* Ag3Sb (P-6m2, No. 187): AM05 volume 19.2 Å³/atom [lab value: Ag3Sb (Pmm2): volume 18.69 Å³/atom (diffraction)]
* Sr2HfTiO6 (Fm-3m), +2% biaxial strain in the (001) plane: PET-OMAD-S (machine-learned potential) volume 13.1 Å³/atom
* GeSiCSn (Pmm2, No. 25), under 8 GPa pressure: PET-MAD-S 1.6 (machine-learned potential) volume 16.8 Å³/atom
* Sr2TiNbO6 (P4/mmm, No. 123), -1.5% uniaxial strain parallel to [100]: SevenNet-0 (machine-learned potential) volume 12.9 Å³/atom
* 2H-Si0.5Ge0.5: MACE-MPA-0 (machine-learned potential) volume 21.9 Å³/atom
* TaRu3 (Pm-3m, No. 221): r2SCAN volume 14.6 Å³/atom
* SrN2 (I4/mmm): r2SCAN volume 15.2 Å³/atom
* ZnV2O6 (C2/m), +0.8% biaxial strain in the (100) plane: PBE (remark: doubtful: this method may have relaxed the cell to another structure than the given one) volume 13.6 Å³/atom [lab value: unstrained ZnV2O6 (C2): volume 11.07 Å³/atom (diffraction)]
* molybdenum monocarbide (P6_3/mmc, No. 194): PBEsol volume 10.2 Å³/atom
* CoPt2NiAl4 (I4mm), +1% biaxial strain in the (001) plane: PET-OMat-S (machine-learned potential) volume 13.5 Å³/atom
* LiAg2Sb (Fm-3m, No. 225): LDA volume 17.6 Å³/atom
* SnWO5 (Pmc2_1, No. 26): PET-OMAD-S (machine-learned potential) volume 15.8 Å³/atom